First-principles data

Formula; Space group; Case; Method; Volume [Å³/atom]; measured
SnGeTeSe; P1; -; PET-OMAD-S (machine-learned potential); 27.2; -
Re3Rh5; Pmm2, #25; -; MACE-MPA-0 (machine-learned potential); 14.3; -
SnZrSe4; I-4, #82; +3% biaxial strain in the (001) plane; r2SCAN meta-GGA; 33.8; -
TiWO4; Cmmm, #65; -; DFT (PBE); 11.0; -
TiTaAlC; P-3m1, #164; -; PET-OMat-S (machine-learned potential); 14.3; -
Pd3Ru2PtSi3; Amm2, #38; +1% biaxial strain in the (001) plane; MACE-MPA-0 (machine-learned potential); 14.3; -
4H-carborundum; P6_3mc, #186; started as P63mc; PET-MAD-S 1.6+D3(BJ) (machine-learned potential); 10.2; SiC (R3m): volume = 10.36 Å³/atom (diffraction)
TiO2; P6222; -; RPBE; 20.3; TiO2 (P42/mnm): volume = 10.40 Å³/atom (diffraction)
In5BN6; R3, #146; -; r2SCAN meta-GGA; 13.4; -
Zr3TiN4; Pm-3m; -; DFT (PBE); 11.5; -
HfWO5; I4mm, #107; at 2.5 GPa; PET-OMAD-S (machine-learned potential); 18.8; -
Pd4GeGa; P-6m2, #187; -; DFT (PBEsol); 14.5; -
ordered Ba0.5Ca0.5WO4; I-4, #82; -; DFT (PBEsol); 14.7; -
PdCu7In4; P-3m1; -; AM05; 14.7; -
ordered MoSe1.25S0.75; Cm, #8; -1% uniaxial strain along [010]; DFT-LDA; 18.6; -
SnSSe; P6_3mc, #186; +1.5% biaxial strain in the (0001) plane; PBE+D3; 25.7; -
2H-WSSe; -; -2% biaxial strain in the (0001) plane; PET-OMAD-S+D3(BJ) (machine-learned potential); 17.1; -
B2 RhAl; Pm-3m; at 5 GPa; DFT (PBE); 13.2; -
HfNbCN; C2; -; SevenNet-l3i5 (machine-learned potential); 11.7; -
Sr2AlBiO6; Fm-3m; at 6 GPa; SCAN; 12.1; -
ordered Rb0.5Na0.5PbCl3; P4/mmm, #123; -; MACE-MPA-0 (machine-learned potential); 36.8; -
Cs2Ge2Cl3Br3; P-4m2; -; DFT-LDA; 29.3; -
HfZrNiAl; F-43m, #216; -; DFT (PBEsol); 16.9; -
ordered Sn0.375Si0.125Ge0.5; P3m1, #156; -; r2SCAN meta-GGA; 26.9; -
TaNbO5; P2_1/m, #11; -; MACE-MPA-0 (machine-learned potential); 14.4; -
NbPdGe; P4/nmm, #129; -; DFT (PBEsol); 16.3; -
Ti7Nb2; P-6m2, #187; -1.6% uniaxial strain along [0001]; DFT (PBE); 17.2; -
rhombohedral silver bismuth diselenide; -; -; MACE-MPA-0 (machine-learned potential); 25.3; volume = 24.77 Å³/atom (diffraction)
ordered HgS0.2Se0.8; R3m, #160; +2% uniaxial strain along [0001]; r2SCAN meta-GGA; 29.2; -
BiRuO3; P4mm, #99; at 10 GPa; DFT-LDA; 11.7; -
Zn2NBr; P3m1, #156; -; PET-OMAD-S+D3(BJ) (machine-learned potential); 16.8; -
aluminium antimonide (AlSb); F-43m, #216; +2% biaxial strain in the (111) plane; r2SCAN+SOC; 30.4; unstrained AlSb (F-43m): volume = 28.86 Å³/atom (diffraction)